First-principles data

cadmium dichloride (R-3m, no. 166) (sheared by +4.5% between the [1-100] and [0001] axes) was studied in rev-vdW-DF2, where its energy relative to the unstrained cell equals 0.965 meV/atom and its shear stress equals 0.251 GPa.
SrAl2HfO6 (R32, no. 155) (at 8 gigapascals) was studied in mBJ, where its mean electron mass equals 0.88 electron masses.
Within PET-MAD-S 1.6+D3(BJ) (machine-learned potential), Y2ScInN4 (R3m) is found to have a shear modulus (Hill average) of 108.4 GPa, a Young's modulus (Hill average) of 268.1 GPa, an elastic constant C11 of 330.2 GPa, an elastic constant C12 of 96.50 GPa, an elastic constant C13 of 83.19 GPa and an elastic constant C33 of 342.0 GPa.
Within HSE06@PBE, Ca2Mg4AsBi3 (Cm, no. 8) (+2.4% strain along [001], no Poisson relaxation) is found to have a computed smallest direct gap of 0.862 eV.
Within PBEsol, a sheet of NbSnSe2Te2 (biaxially strained in plane by +4.8%) is found to have a density of states within about 0.2 eV of the Fermi level of 0.440 states/eV per atom.
carbon dioxide (Fd-3m, no. 227) was studied in PBEsol+U, where its volume equals 10.4 Å³ per atom. As measured, CO2 (Pa-3) has a volume of 14.82 Å³/atom (150 K, diffraction).
Within MS2, wurtzite SiGe (P63mc) (remark: doubtful: it includes the strain energy of another functional's geometry) is found to have an energy relative to the Imm2 structure of 27.65 meV/atom.
Within MACE-MPA-0 (machine-learned potential), MnFeCo3Ni3 (P4mm) is found to have an elastic constant C44 of 122.1 GPa.
Sr3PbTi2O9 (P-3m1, no. 164) was studied in r2SCAN, where its computed band gap equals 3.09 eV.
Within PET-MAD-S 1.6 (machine-learned potential), WMoGeSi3 (Pm, no. 6) ((001) in-plane biaxial strain of +2%, no out-of-plane cell relaxation) is found to have an energy relative to the unstrained cell of 15.24 meV/atom and a mean in-plane stress, positive in tension of 8.569 GPa.
marcasite-type iron diphosphide was studied in PBEsol, where its density equals 5.253 g/cm³, its mean distance to the nearest neighbour equals 2.221 Å, its lattice constant a equals 4.936 Å, its lattice constant b equals 5.600 Å, its lattice constant c equals 2.694 Å and its mean distance from the P site to its 3 nearest neighbours equals 2.233 Å. In experiments on it, the density is 5.107 g/cm³ (loellingite, 298 K) and a = 4.99 Å (oP6, on the paper's own axes).
elemental manganese (Fmmm, no. 69) (at 15 gigapascals) was studied in PBE, where its computed band gap equals 0.00 eV. When Mn (P4132) at ambient pressure is measured, the band gap is 0 eV (a metal, no gap).